Simulation summary

InN [P-6m2] by DFT (LDA) -> computed energy band gap 0.00 eV; vs expt.: InN (phase not stated): band gap = 0.7 eV (typical value)
ZnSiO3 [Ibam], uniaxially strained by +0.5% along [010] by HSE06@PBE -> computed energy band gap 5.41 eV
FeMgO3 [R-3], biaxial ε_∥ = -1%, (0001) plane by DFT (PBE) -> computed energy band gap 0.00 eV
Hf2ZrO6 [Immm], at 3 GPa by HSE06@PBE -> computed energy band gap 5.53 eV
body-centered cubic Ta, at 8 GPa by DFT (PBEsol) -> computed energy band gap 0.00 eV; vs expt.: Ta (Im-3m) at ambient pressure: band gap = 0 eV (a metal, no gap)
AlB2As3 [Cmc2_1], at 16 GPa by LAK -> computed energy band gap 0.36 eV
ordered Sn0.5Si0.5TeF [Pmn2_1] by PBE+D2 -> computed energy band gap 0.52 eV
4H-SiC, relaxed from P63mc polymorph 1 by PBE+D3(BJ) -> computed energy band gap 2.22 eV; vs expt.: band gap = 3.3 eV (4H, approximate)
NaSr2SiBr [P4mm] by DFT (LDA) -> computed energy band gap 0.00 eV
CdB2ZrO6 [R-3], biaxial ε_∥ = +1%, (0001) plane by DFT (PBE) -> computed energy band gap 3.73 eV
CdAs2 [I4_122], biaxial ε_∥ = -1%, (001) plane by B3LYP -> computed energy band gap 1.20 eV; vs expt.: unstrained CdAs2 (tetragonal, I4122): band gap = 1.0 eV
NbKSe2 [P6_3/mmc], biaxial ε_∥ = -2%, (0001) plane by GW (G0W0 from PBE) -> computed energy band gap 1.03 eV
Ga2MgO4 [R3m] by HSE06@PBE -> computed energy band gap 3.97 eV
Ti3C2Al [P6_3/mmc] by DFT (PBEsol) -> computed energy band gap 0.00 eV; vs expt.: band gap = 0 eV (MAX phase, a metal, no gap)
ordered Mg0.5Cd0.5Ga0.5Al1.5O4 [R3m], in the MgZnGaAl3O8 lattice by DFT (PBEsol) -> computed energy band gap 3.47 eV
ordered Sn0.125Ge0.125Si0.75 [P-42m], +2.25% strain along the [110] axis, no transverse cell relaxation by HSE06@PBE -> computed energy band gap 0.64 eV
ordered WNbS3.5Se0.5 [Pm] by LAK -> computed energy band gap 0.00 eV
CdHg2Te3 [C2], biaxial ε_∥ = +2.4%, (001) plane by SCAN -> computed energy band gap 0.93 eV
CSi3O8 [P3m1] by HSE06@PBE -> computed energy band gap 7.04 eV
ordered Ga0.75Al0.25As [P3m1], biaxial ε_∥ = +1.5%, (0001) plane by PBE0@PBE -> computed energy band gap 1.86 eV; vs expt.: Ga0.75Al0.25As (alloy, F-43m): band gap = 1.81 eV (film, 300 K, direct, reflectivity)
low-temperature Ti3Na2Cl8 by DFT (r2SCAN) -> computed energy band gap 0.60 eV
ZrBa2Te4 [I4/mmm], biaxial ε_∥ = -2.4%, (001) plane by DFT (LDA) -> computed energy band gap 0.00 eV
ordered WS0.5Se1.5 [P-3m1] by hybrid DFT (HSE06) -> computed energy band gap 1.09 eV
TiZr2Hf3N6 [C2/m], uniaxially strained by +3.6% along [001] by PBEsol+SOC -> computed energy band gap 0.00 eV
ScGaCu2O4 [P-3m1], in the Cu2GaAlO4 lattice by DFT (r2SCAN) -> computed energy band gap 1.84 eV
CeO [R3m] by DFT (PBEsol) (remark: not the ground state) -> computed energy band gap 0.00 eV
1T-HfS2 [P-3m1] by r2SCAN+D3(BJ)-ATM -> computed energy band gap 1.39 eV; vs expt.: band gap = 1.96 eV (indirect)
SnTiPb2O6 [P4/mmm] by hybrid DFT (HSE06) -> computed energy band gap 3.33 eV
GeSe, 2D sheet, uniaxial strain of +2.25% parallel to the shortest primitive vector, no Poisson relaxation by HSE06@PBE -> computed energy band gap 1.34 eV
anti-Ruddlesden-Popper Ca4P2O, [001]–[110] shear strain: +2.25% by HSE06@PBE -> computed energy band gap 2.18 eV
hexagonal GaInO3 [P6_3/mmc] by PBE0@PBE -> computed energy band gap 3.87 eV; vs expt.: GaInO3 (β-Ga2O3 type, C2/m): band gap = 3.3 eV (approximate)
Cs3BrI2 [P4/mmm], +1.5% biaxial strain in the (001) plane, other dimensions held by hybrid DFT (HSE06) -> computed energy band gap 4.93 eV